Calculations on a 2D slab of MoSSe (space group P$\bar{3}$m1, #164) (2-layer) with HSE06@PBE yield a calculated band gap of 1.37 eV. In experiments on MoSSe (Janus 1H monolayer, P3m1), the optical gap is 1.75 eV (monolayer, 77 K, photoluminescence).
With PBE, we obtain for the (100) surface plane of GaTlSeTe (space group P4/mbm, #127) (film 8.5 angstroms in thickness) a valence band maximum below the vacuum level of 5.47 eV.
With PBEsol, we obtain for the (100) surface plane of HfNF (space group Pmn2$_{1}$, #31) (film 8.3 angstroms in thickness) (remark: doubtful: it includes the strain energy of another functional's geometry) a surface energy per unit area of 2.00 J m⁻².
With PBE, we obtain for In substituting for Zn in Zn4SnSiO8 (space group I-4) (1 in 8) (remark: doubtful: it includes the strain energy of another functional's geometry) a substitutional energy of 0.85 eV.
With PBE, we obtain for a neutral N vacancy in ZrMoN2 (space group P-6m2) (36-atom cell, from the pure elements) (remark: doubtful: it includes the strain energy of another functional's geometry) a ΔE$_{f}$ of 3.09 eV.
With MACE-MPA-0 (machine-learned potential), we obtain for Co$_{2}$W$_{2}$BAs (space group Pmn2$_{1}$, #31) a formation enthalpy of -0.22 eV/atom.
Calculations on Mg4HgSSe4 (space group Cm) with PBEsol yield an average volume per atom of 26.0 Å3/atom.
Calculations on the (010) surface of cotunnite-type CaH2 (space group Pnma) (7.1 Å film) with HSE06@PBE yield a calculated direct gap E$_{g}$,dir of 4.431 eV.
With PET-MAD-S 1.6 (machine-learned potential), we obtain for Rb$_{4}$HCl$_{3}$ (space group P4/mmm, #123) (remark: without LO-TO splitting) a highest-frequency Γ mode without LO–TO splitting of 553 1/cm.
Calculations on the (11-20) surface of ferroelectric LiTaO3 (space group R3c) (10.3 Å film) with PBE0@PBE yield an electron affinity of 2.41 eV.
Calculations on the (10-10) surface of layered hexagonal AlN (space group P63/mmc) (8.6 Å film) with PBE yield a calculated band gap of 1.77 eV. As measured, bulk AlN (P63mc) has a band gap of 6.02 eV (298 K, direct).
Calculations on a (110)-oriented film of CdAg$_{2}$Li (~9 Å thick, outermost Cd replaced by Zn) with PBEsol yield a workfunction of 3.74 eV.
With PET-OMAD-S+D3(BJ) (machine-learned potential), we obtain for SC16 GaAs (space group Pa-3) an average volume per atom of 20.1 Å3/atom. Experiment gives GaAs (F-43m) a volume of 22.59 Å³/atom (diffraction).
With r²SCAN+rVV10, we obtain for MoNbTa$_{4}$C$_{6}$ (space group Cm, #8) a D(E) averaged from about 0.4 eV below to about 0.4 eV above E$_{F}$ of 0.325 states/eV per atom.
With r2SCAN, we obtain for Hf substituting for Zr in α-Zr (space group P63/mmc) (2.78% Hf) a D(E) averaged from about 0.4 eV below to about 0.4 eV above E$_{F}$ of 0.953 states/eV per atom.
Calculations on a Sc-for-Ta substitution in TaTiGe$_{2}$Si$_{2}$ (space group C2, #5) (on 1 of 6 sublattice sites) with PBEsol yield an a-axis lattice constant of 4.902 angstrom, a cell parameter along the b axis of 8.424 angstrom, a lattice parameter c of 4.990 angstrom, a mean dopant-site bond length (CN = 14) of 2.897 angstrom and a ΔV/V (per-atom volumes) of 0.804 %.
With PBEsol, we obtain for the (010) surface of SnSi5 (space group Imm2) (5.9 Å film, hydrogen-capped) an electron affinity of 3.28 eV.
With PBE, we obtain for V substituting for W in WGeSi (space group I4mm) (1 in 9) a D(E) averaged from about 0.4 eV below to about 0.4 eV above E$_{F}$ of 0.243 states/eV per atom.
With PBEsol, we obtain for a neutral Pt vacancy (site 3 of 4) in ordered PtGe$_{0.25}$Si$_{0.75}$ (space group Pm, #6) (32-atom host supercell) a mean radial displacement of the defect's first coordination shell (positive outward) of -0.101 angstrom and a maximum host-atom displacement of 0.299 angstrom.
With HSE03, we obtain for a neutral Se vacancy in a sheet of Sb2Se2Te (35-atom cell) an electron affinity of 4.57 eV.
With PET-OMat-S (machine-learned potential), we obtain for a neutral P vacancy (site 1 of 3) in Ga$_{2}$BP$_{3}$ (space group Cc, #9) (relative to the pure elements, supercell of 36 atoms) a ΔE$_{f}$ of 2.70 eV.
With r2SCAN, we obtain for B20 NiSi a formation enthalpy of -0.37 eV/atom. When NiSi (Pnma) is measured, the formation enthalpy is -89.6 kJ/mol (298 K).
With PBEsol, we obtain for WN (space group P3m1, #156) (ε$_{biaxial}$ = +1%, strain plane (0001)) a D(E) averaged from about 0.4 eV below to about 0.4 eV above E$_{F}$ of 0.505 states/eV per atom.
Calculations on a (11-20) film of SrLa (about 12 Å thick, with Ca for the outermost Sr) with PBE+D4 yield a D(E) averaged from about 0.2 eV below to about 0.2 eV above E$_{F}$ of 1.875 states/eV per atom.